layered NbLiO2, +1% [11-20] uniaxial strain by GGA-PBEsol => volume 9.5 Å³ per atom [observed: unstrained NbLiO2 (P63/mmc): volume = 9.66 Å³/atom (diffraction)]
Ag3Pd5 (space group No. 65), -0.8% [010] uniaxial strain by EAM (force field) => volume 15.4 Å³ per atom
NiRu5 (space group No. 187) by AM05 => volume 12.8 Å³ per atom
Cd5SeTe4 (space group No. 119) by Stillinger-Weber (force field) => volume 32.7 Å³ per atom
Zn5S3Se2 (space group No. 119) by Stillinger-Weber (force field) => volume 21.0 Å³ per atom
Ba2TlKBr6 (space group No. 146) by PET-MAD-S 1.6 (machine-learned potential) => volume 42.7 Å³ per atom
MgSeO4 (space group No. 82) by r²SCAN => volume 18.5 Å³ per atom
AlAgSe2 (space group No. 156), +1.5% [1-100] uniaxial strain by CHGNet 0.3.0 (machine-learned potential) (remark: doubtful: this method may have relaxed the cell to another structure than the given one) => volume 22.6 Å³ per atom [observed: unstrained AlAgSe2 (I-42d): volume = 23.83 Å³/atom (diffraction)]
Pb4CdS3Se2 (space group I4mm) by GGA-PBEsol => volume 25.7 Å³ per atom
Li2Ta3 (space group No. 139) by optB86b-vdW => volume 17.4 Å³ per atom
corundum-type In2S3 by GGA-PBEsol => volume 22.0 Å³ per atom [observed: volume = 21.83 Å³/atom (diffraction)]
TaMoRu3Ag3 (space group P-6m2) by r2SCAN+D3(BJ) => volume 15.1 Å³ per atom
Zr2As (space group No. 139) by MS-B86bl => volume 19.7 Å³ per atom
CuGeP2 (space group No. 122) by HSE => volume 18.7 Å³ per atom
Y2GaInN4 (space group No. 160), +3.6% [11-20] uniaxial strain by GGA-PBEsol => volume 15.8 Å³ per atom
Bi2BaO4 (space group No. 12), under 4.5 GPa by MACE-MPA-0+D3(BJ) (machine-learned potential) => volume 17.5 Å³ per atom
Ti3Ag (space group Pm-3n) by GGA-PBEsol => volume 16.3 Å³ per atom [observed: Ti3Ag (P4/mmm): volume = 17.31 Å³/atom (diffraction)]
ScYN2 (space group No. 59) by r²SCAN => volume 13.1 Å³ per atom
Y2Se3 (space group No. 12) by HSE => volume 28.9 Å³ per atom
GaIrLaCa (space group No. 38) by BLYP => volume 26.2 Å³ per atom
InPt (space group No. 194) by r²SCAN => volume 20.3 Å³ per atom
Hf2Pd3PtAu2 (space group C222) by vdW-DF2 => volume 18.4 Å³ per atom
Pt3Au (space group No. 139) by HSE => volume 15.7 Å³ per atom
MnSiO3 (space group No. 148) by vdW-DF2 => volume 10.1 Å³ per atom [observed: MnSiO3 (P-1): volume = 11.60 Å³/atom (diffraction)]